DFT results

Ge5S2SeTe2 in C2/m was studied in HSE06, where its calculated minimum direct energy gap equals 0.470 eV and its hole effective mass (harmonic mean over directions) equals 0.046 mₑ.
Sb3Se2 in R-3m, no. 166 was studied in PET-OMat-S (machine-learned potential) (remark: without LO-TO splitting), where its highest-frequency Γ mode without LO–TO splitting equals 181 cm^-1.
Within HSE06, CoSn2 in Fm-3m, no. 225 is found to have a volume per atom of 18.9 Å³/atom. In experiments on CoSn2 (I4/mcm), the volume is 18.42 Å³/atom (diffraction).
La2PdZnAs2O2 in P-4m2, no. 115 (+0.8% uniaxial strain along [100]) was studied in PBEsol+DMFT, where its largest screened d-shell local moment in the paramagnetic phase equals 0.057 Bohr magnetons, its largest equal-time local magnetic moment of any d shell equals 0.769 Bohr magnetons and its ratio of the quasiparticle effective mass to the band mass equals 1.022.
Within CHGNet 0.3.0 (machine-learned potential), InNbO4 in P2/c, no. 13 (at 2 GPa) (remark: without LO-TO splitting) is found to have a highest-frequency Γ mode without LO–TO splitting of 699 cm^-1. Experimentally, InNbO4 (P2/c) at ambient pressure has a highest zone-centre phonon of 817 cm⁻¹ (powder, Raman spectroscopy).
Within PET-OMAD-S (machine-learned potential), SnSi7 in Amm2, no. 38 is found to have a G_VRH of 41.40 GPa, a polycrystalline Young's modulus (Hill) of 105.7 GPa, a polycrystalline Poisson's ratio ν (Hill average) of 0.277, a theoretical Vickers hardness (Hv, empirical model) of 6.252 GPa, a longitudinal acoustic velocity (polycrystalline average) of 6.649 km/s and a transverse acoustic velocity vT in polycrystalline form of 3.696 km/s.
Within r2SCAN, AuCoP in P4/nmm, no. 129 is found to have an average DOS within approximately ±0.2 eV of the Fermi level of 0.685 states/eV per atom.
Within PBEsol, Mg2CdZnTe4 in P3m1, no. 156 is found to have an incompressibility of 40 GPa.
Within r2SCAN, ScCoIr2B2 in Cccm, no. 66 (+2% biaxial strain in the (010) plane) is found to have a lattice parameter a of 5.288 Å, a lattice parameter b of 9.109 Å, a unit-cell edge length c of 6.134 Å, a mass density of 11.46 g/cc, a nearest-neighbor distance averaged over all atoms of 2.290 Å and a shortest bond length from Sc to its first coordination sphere of 2.973 Å.
Sr3Sc2Cu2O5S2 in I4/mmm, no. 139 was studied in HSE06, where its calculated minimum direct energy gap equals 3.046 eV. Experiment gives Sr3Sc2Cu2O5S2 (I4/mmm) a band gap of 3.1 eV.
Within HSE06, CsPbTlCl6 in P312, no. 149 (+1% biaxial strain in the (11-20) plane) is found to have a calculated minimum direct energy gap of 3.148 eV.
LuMn2Ge2 in Fmmm, no. 69 was studied in HSE06, where its average DOS within approximately ±0.4 eV of the Fermi level equals 0.240 states/eV per atom, its spin polarisation of the electronic states near the Fermi level equals -25.26 % and its max. atomic spin moment ms equals 4.131 Bohr magnetons. Experiment gives LuMn2Ge2 (I4/mmm) an ordered moment of 2.32 μB (polycrystal, for Mn, 2 K, neutron powder diffraction).
Within LDA, Mn3HgTe4 in Pm, no. 6 (remark: not the ground state; doubtful: it includes the strain energy of another functional's geometry) is found to have a formation energy from the elements of 0.34 eV/atom.
MgPt6Ag in Fm-3m, no. 225 was studied in PBEsol (remark: doubtful), where its average DOS within approximately ±0.2 eV of the Fermi level equals 0.837 states/eV per atom.
Within SOGGA11, Zr5Al in Cmmm (on the lattice of Zr5In) (remark: doubtful: the average over energy may be far from the value at the Fermi level itself, and can even change the other way) is found to have an average DOS within approximately ±0.2 eV of the Fermi level of 1.214 states/eV per atom.
NiInCu2 in I-4m2, no. 119 (on the lattice of NiAgCu2) was studied in vdW-DF, where its average DOS within approximately ±0.2 eV of the Fermi level equals 0.463 states/eV per atom, its average Fermi velocity equals 6.951 10⁵ m/s and its max. atomic spin moment ms equals 0.000 Bohr magnetons.